Q: What does DFT (PBEsol) give for PdPbF6 (palladium lead fluoride) (R-3)?
A: The lattice parameter a is 5.470 angstrom and the lattice constant c is 15.06 angstrom.

Task: estimate the r2SCAN meta-GGA result for Cl at the O position (Cl(O)) in AgZn2AlO4 (silver zinc aluminum oxide) (I-42m) (1 in 20).
Answer: lattice parameter a 4.851 angstrom, lattice constant c 8.533 angstrom, doped-site bond distance d_avg, averaged over the 3 nearest neighbours 2.417 angstrom and volumetric strain based on volume per atom 3.614 %

Task: estimate the r2SCAN meta-GGA result for NbNi5 intermetallic (F-43m).
Answer: lattice parameter a 6.529 angstrom

Q: What does r2SCAN meta-GGA give for L12 TiCo3 (Pm-3m) (remark: doubtful)?
A: The lattice parameter a is 3.588 angstrom, the mass per unit volume is 8.078 g cm⁻³, the average nearest-neighbor distance is 2.537 angstrom and the mean nearest-neighbour (NN) distance of titanium for a coordination number of 12 is 2.537 angstrom.
In experiments on it, a = 3.571 Å (diffraction).

Task: estimate the HSE06 hybrid DFT result for BaZnO2 (barium zinc oxide) (P3121).
Answer: lattice parameter a 5.887 angstrom, lattice constant c 6.726 angstrom, mass per unit volume 5.791 g cm⁻³, average nearest-neighbor distance 2.110 angstrom and mean nearest-neighbour (NN) distance of zinc for a coordination number of 4 1.978 angstrom
In experiments on it, a = 5.927 Å (hexagonal, distorted low-quartz type).

Task: estimate the r2SCAN meta-GGA result for TiMnGa4 (P4/mmm).
Answer: lattice parameter a 4.374 angstrom and lattice constant c 5.327 angstrom

Q: What does r2SCAN meta-GGA give for Ir8Co intermetallic (I4/mmm)?
A: The lattice parameter a is 8.078 angstrom, the lattice constant c is 3.809 angstrom, the mass per unit volume is 21.34 g cm⁻³, the average nearest-neighbor distance is 2.677 angstrom and the shortest interatomic distance d_min is 2.672 angstrom.

Q: What does r2SCAN meta-GGA give for B at the Ge position (B(Ge)) in Ba2GeP2 (P21/c) (1 in 8)?
A: The lattice parameter a is 8.584 angstrom, the unit-cell parameter b is 9.591 angstrom, the lattice constant c is 7.493 angstrom, the doped-site bond distance d_avg, averaged over the 3 nearest neighbours is 2.002 angstrom and the volumetric strain based on volume per atom is -1.171 %.